DFT results

compound & space group & case & lab value & functional & remark & result \\
\hline
HfZr2TiSi4 & Pm & +3% biaxial strain in the (001) plane & - & r2SCAN & - & density of states N(E) averaged over approximately EF ± 0.2 eV 0.260 states/eV per atom \\
CNNb2 & Fd-3m & - & - & SevenNet-0 (machine-learned potential) & - & atomic volume 11 Å^3/atom \\
SeTeZn2 & P3m1 & - & - & PET-MAD-S 1.6 (machine-learned potential) & - & Voigt–Reuss–Hill shear modulus 26.14 GPa; VRH-averaged elastic modulus E 67.29 GPa; stiffness matrix element C11 88.51 GPa; stiffness matrix element C12 36.70 GPa; stiffness matrix element C13 29.19 GPa; stiffness matrix element C33 107.4 GPa \\
AsLi2O12SbSr6 & R-3 & - & - & PW91 & - & calculated Eg (direct) 3.433 eV \\
CoRh & P-6m2 & - & - & PET-OMat-S (machine-learned potential) & - & bulk modulus K 141 GPa \\
Mo2NbW2 & Fmmm & +2% uniaxial strain along [100], other dimensions held & - & PBE & - & mean NN distance 2.758 angstrom; shortest W–neighbor distance in the first coordination shell 2.752 angstrom; first-shell W bond distance (max.) 3.255 angstrom \\
Janus SSeSn & - & P3m1 order with 50% unlike pairs & SSeSn (alloy, P-3m1): band gap = 1.59 eV (nanostructure, diffuse reflectance) & r2SCAN+D3(BJ) & - & calculated E_gap 1.2 eV \\
Pb2O3 & Cmcm & - & Pb2O3 (P21/c): formation enthalpy = -491.7 kJ/mol (298 K) & PBE & doubtful: it includes the strain energy of another functional's geometry & formation energy from the elements -0.9 eV/atom \\
MnNiPb2Y2 & P-4m2 & - & - & PBEsol & - & total density of states (TDOS) at EF 0.790 states/eV per atom; spin polarization near EF -43.28 %; largest atomic spin magnetic moment 3.500 μB \\
wurtzite SZn & P63mc & - & SZn (F-43m): highest zone-centre phonon = 276.9 cm⁻¹ (inelastic neutron scattering at room temperature) & LDA & without LO-TO splitting & maximum zone-center phonon frequency (no LO-TO splitting) 348 1/cm \\
zinc-blende InP & - & -1% biaxial strain in the (001) plane & unstrained InP (sphalerite, F-43m): band gap = 1.35 eV (at Γ) & HSE06@PBE & - & calculated E_gap 1.1 eV \\
Sn4S5Se3 & - & sheet, +0.5% uniaxial strain in its plane, at right angles to a shortest lattice vector & - & LDA & doubtful & E_vac − E_CBM 5.4 eV \\